VFeSb (F-43m) | r2SCAN | volume: 16 Å³/atom
Cu2InAlS4 (I-42m) | HISS | volume: 20 Å³/atom
Au6LiAg (Cmmm), -1.5% uniaxial strain along [010] | HSE06 | volume: 17 Å³/atom
Pd3PtGe4 (Pm) | r2SCAN | volume: 16 Å³/atom
BaSe2S (P-421m) | mBEEF | volume: 30 Å³/atom
Hf₂GeS₄Se₂ (Cm, no. 8), uniaxial strain ε = -0.5% along [010] | HSE06+D3(BJ) | volume: 22 Å³/atom
LiAgCdSiSe3Te (P1) | MACE-MPA-0 (machine-learned potential) | volume: 27 Å³/atom
ordered HgS₀.₇₅Se₀.₂₅ (R3m, no. 160) | r2SCAN | volume: 27 Å³/atom
CsRbLiInH₆ (P3m1, no. 156) | PET-MAD-S 1.6 (machine-learned potential) | volume: 17 Å³/atom
Bi₃AsSe₃Te₃ (R3m, no. 160) | r2SCAN+rVV10 | volume: 30 Å³/atom
AgLaCuGa₂ (I4̄m2, no. 119) | r2SCAN | volume: 20 Å³/atom
In₃Ga₂P₄Sb (R3m, no. 160), (0001) biaxial strain, ε = +1.6% | r2SCAN | volume: 26 Å³/atom
CaSrMgMoO₆ (F4̄3m, no. 216) | r2SCAN | volume: 12 Å³/atom
MgLaAuZn (Imm2, no. 44) | BEEF-vdW | volume: 23 Å³/atom
Pd₃Au (I4/mmm, no. 139), (100) biaxial strain, ε = -0.75% | EAM (force field) | volume: 15 Å³/atom
Nb₂PtAu (I4/mmm, no. 139) | r2SCAN | volume: 17 Å³/atom
Ti₅Ru (Cmmm, no. 65) | HISS | volume: 16 Å³/atom
CaZn₂P₂ (P3̄m1, no. 164), uniaxial strain ε = +4.5% along [112̄0] | r2SCAN | volume: 20 Å³/atom; vs lab value: unstrained CaZn2P2 (P-3m1): volume = 19.31 Å³/atom (diffraction)
LuCoH₆ (R3̄m, no. 166) | BLYP | volume: 7 Å³/atom
Ti₃RhCo₂ (P4/mmm, no. 123) | HSE06 (remark: doubtful) | volume: 14 Å³/atom
Ge3Sn6C (R3m), at 6 GPa | PBEsol | volume: 25 Å³/atom
Y₂Ni₂Si (Immm, no. 71) | PET-OMat-S (machine-learned potential) | volume: 18 Å³/atom
BaPd₂P₂ (I4/mmm, no. 139) | r2SCAN | volume: 21 Å³/atom
Rh₃PtAl₄ (Pmmm, no. 47), external pressure of 6 GPa | r2SCAN | volume: 13 Å³/atom
TiRuAl₂ (F4̄3m, no. 216), (001) biaxial strain, ε = -1.2% | r2SCAN | volume: 14 Å³/atom
MgAg₂SiSSe₃ (Cm, no. 8) | BLYP | volume: 26 Å³/atom
CdPbAs2 (I-42d) | SCAN+rVV10 | volume: 29 Å³/atom
IrPt (R3̄m, no. 166) | r2SCAN | volume: 15 Å³/atom
trigonal elemental selenium (P3₁21, no. 152), uniaxial strain ε = +1.5% along [11̄00] | r2SCAN+D3(BJ) (remark: doubtful: it relaxed to a cell whose proportions differ from the given one's by over 8%) | volume: 27 Å³/atom; vs lab value: unstrained Se (P3121): volume = 27.26 Å³/atom (diffraction)
CsAsH (P1̄, no. 2) | r2SCAN+D4 | volume: 29 Å³/atom
SrAg₂S₂ (I4₁/amd, no. 141), uniaxial strain ε = -1% along [110] | PET-OMat-S (machine-learned potential) | volume: 24 Å³/atom
BiInSe₃ (P2₁/m, no. 11) | r2SCAN+D3(BJ)-ATM | volume: 28 Å³/atom